DFT results

Within DFT (r2SCAN), monoclinic Sr<sub>2</sub>Bi<sub>2</sub>CuTi<sub>3</sub>O<sub>12</sub> (C2) is found to have a V/N of 12.4 Å3/atom. Within DFT (r2SCAN), orthorhombic CaMgMn<sub>2</sub>O<sub>4</sub> (Pmn2<sub>1</sub>) is found to have a V/N of 13.6 Å3/atom. hexagonal Pt<sub>3</sub>Tl<sub>2</sub>Sb (P6/mmm) was studied in r2SCAN+rVV10, where its V/N equals 21.8 Å3/atom. triclinic SrNi<sub>9</sub> (P-1) was studied in DFT (r2SCAN), where its V/N equals 14.7 Å3/atom. Within r2SCAN+rVV10, monoclinic ThZrSe<sub>6</sub> (Pm) is found to have a V/N of 26.6 Å3/atom. Within DFT (r2SCAN), Sc3Si5 (P-62m) is found to have a V/N of 16.7 Å3/atom. Within DFT (r2SCAN), tetragonal Ag<sub>2</sub>CdTiTe<sub>4</sub> (I-42m) is found to have a V/N of 32.5 Å3/atom. monoclinic Na<sub>2</sub>MgSc<sub>4</sub>Si<sub>8</sub>O<sub>24</sub> (C2/m) was studied in DFT (r2SCAN), where its V/N equals 12.1 Å3/atom. rhombohedral KNaMo<sub>2</sub>O<sub>4</sub> (R-3m) was studied in r2SCAN+U, where its V/N equals 12.7 Å3/atom. Within r2SCAN+rVV10, rhombohedral LaYZnGaGeAsO<sub>2</sub> (R3m) is found to have a V/N of 18.5 Å3/atom. KNaAl2Sb8 (Pmn21) was studied in r2SCAN+rVV10, where its V/N equals 31.7 Å3/atom. Within DFT (r2SCAN), monoclinic Cu<sub>2</sub>B<sub>2</sub>SeS<sub>3</sub> (C2) is found to have a V/N of 14.7 Å3/atom. Within DFT (r2SCAN), rhombohedral Na<sub>2</sub>LiMgB<sub>6</sub>C<sub>6</sub> (R3) is found to have a V/N of 9.6 Å3/atom. Within r2SCAN+rVV10, rhombohedral Rb<sub>2</sub>(SeH)I (R3m) is found to have a V/N of 36.4 Å3/atom. Within r2SCAN+U, triclinic Ag<sub>2</sub>TiO<sub>3</sub> (silver titanate) (P-1) is found to have a V/N of 13.4 Å3/atom. When Ag2TiO3 (C2/c) is measured, the volume is 13.18 Å³/atom (diffraction). orthorhombic Sc<sub>5</sub>Si<sub>2</sub>S<sub>3</sub> (Cmmm) was studied in DFT (r2SCAN), where its V/N equals 17.9 Å3/atom. Within DFT (r2SCAN), monoclinic HfTa<sub>5</sub>C<sub>5</sub> (C2/m) is found to have a V/N of 12.1 Å3/atom. Within DFT (r2SCAN), rhombohedral MgGaAsS (R3m) is found to have a V/N of 22.9 Å3/atom. rhombohedral La<sub>2</sub>Ge<sub>2</sub>Te (R-3m) was studied in DFT (PBEsol), where its V/N equals 27.0 Å3/atom. Within r2SCAN+rVV10, rhombohedral SrAc<sub>2</sub>Si<sub>2</sub>O<sub>8</sub> (R-3m) is found to have a V/N of 13.5 Å3/atom. Be3Al5B4 (P-43m) was studied in DFT (r2SCAN), where its V/N equals 10.8 Å3/atom. monoclinic Bi<sub>10</sub>Mo<sub>3</sub>O<sub>24</sub> (C2) was studied in hybrid DFT (HSE06), where its V/N equals 16.1 Å3/atom. cubic Na<sub>3</sub>ScF<sub>6</sub> (sodium hexafluoroscandate) (Ia-3) was studied in hybrid DFT (HSE06), where its V/N equals 14.1 Å3/atom. As measured, Na3ScF6 (P21/c) has a volume of 13.20 Å³/atom (diffraction). Within DFT (r2SCAN), rhombohedral ZrTi<sub>3</sub>N<sub>3</sub> (R3m) is found to have a V/N of 11.5 Å3/atom. Within hybrid DFT (HSE06), LiZrPtGa (F-43m) is found to have a V/N of 15.6 Å3/atom. Within DFT (r2SCAN), tetragonal Ta<sub>2</sub>CN (P4/mmm) is found to have a V/N of 10.9 Å3/atom. tetragonal Ti<sub>2</sub>Ta<sub>2</sub>O<sub>9</sub> (I4<sub>1</sub>/amd) was studied in DFT (r2SCAN), where its V/N equals 12.7 Å3/atom. triclinic Li<sub>4</sub>MoO<sub>5</sub> (P-1) was studied in DFT (r2SCAN), where its V/N equals 8.8 Å3/atom. In experiments on it, the volume is 8.91 Å³/atom (diffraction). La3YIn4Bi4Sb4 (Pm) was studied in r2SCAN+rVV10, where its V/N equals 29.8 Å3/atom. Cu6Cd3Sb4Se12 (R3) was studied in DFT (r2SCAN), where its V/N equals 25.0 Å3/atom. Within hybrid DFT (HSE06), rhombohedral BaZn(CO<sub>3</sub>)<sub>2</sub> (R-3c) is found to have a V/N of 12.6 Å3/atom. orthorhombic ordered Ga<sub>0.5</sub>Al<sub>0.5</sub>N (Pmc2<sub>1</sub>) was studied in r2SCAN+rVV10, where its V/N equals 10.8 Å3/atom.